compound; space group; system; theory; computed minimum direct band gap [eV]; experimental value
WMoSe4; C2/m, no. 12; uniaxial strain ε = -1.5% along [010]; HSE06@PBE; 1.624; unstrained WMoSe4 (alloy, P63/mmc): smallest direct gap 1.6 eV (80 K, reflectance)
tetragonal TlInTe2; I4/mcm; -; PBE; 0.699; -